Benchmark for KFe2As2 (I4/mmm)

### Debye temperature
| source | value | notes |
|---|---|---|
| lab | 224 K | single crystal, calorimetric, relaxation calorimetry |
| r2SCAN | 264 K | calculated |

### Lattice constant c
| source | value | notes |
|---|---|---|
| lab | 13.861 Å | ThCr2Si2 type, X-ray diffraction |
| PBEsol | 13.88 Å | calculated |
| LDA | 13.41 Å | calculated |
| PBE | 14.28 Å | calculated |